First-principles data

| Crystal | Symmetry | Case | Theory | Remark | Theoretical minimum vertical band gap [eV] | experiment |
|---|---|---|---|---|---|---|
| C7Si | P3m1 | (11-20) surface, 6.6 Å film | HSE | doubtful: the gap is so narrow that the bands may be crossed or inverted | 0.407 | - |
| HfZrO4 | I41/a | - | DFT-LDA | - | 4.151 | - |
| ZnCl2 | Pna21 | (100) surface, 6.4 Å film | RPBE | - | 4.757 | - |
| HgAs2O6 | P-31m, #162 | (11-20)-oriented surface, 7.4-Å-thick slab | GGA-PBE | - | 2.220 | - |
| ScInO3 | R-3, #148 | (0001)-oriented surface, 14.2-Å-thick slab | r²SCAN | - | 3.494 | - |
| Mo2S3Se | Cm | sheet, 1 layer | vdW-DF | - | 1.626 | - |
| ordered Mg0.5Zn0.5S | R3m, #160 | (11-20)-oriented surface, 3.9-Å-thick slab | GGA-PBEsol | - | 3.156 | - |
| wurtzite BeO | P63mc | (10-10) surface, 9.3 Å film | PBE0@PBE | - | 8.079 | bulk BeO (wurtzite, P63mc): band gap 10.6 eV |
| TaVO5 | P21/m, #11 | sheet, 2 ML | HSE | - | 3.700 | - |
| BN | P-6m2, #187 | sheet, 1L nanosheet | HSE | - | 6.075 | BN (hexagonal (h-BN), P63/mmc): smallest direct gap 6.45 eV (film, doped, 300 K, photocurrent excitation spectroscopy) |
| CsO3Cl | Pmn21 | (100) surface, 16.4 Å film | GGA-PBEsol | - | 5.217 | - |
| alpha-SnS | Pnma, #62 | sheet, 1L nanosheet | optB88-vdW | doubtful | 1.279 | bulk SnS (alpha-SnS, orthorhombic Pnma): smallest direct gap 1.39 eV (single crystal, 27 K, spectroscopic ellipsometry) |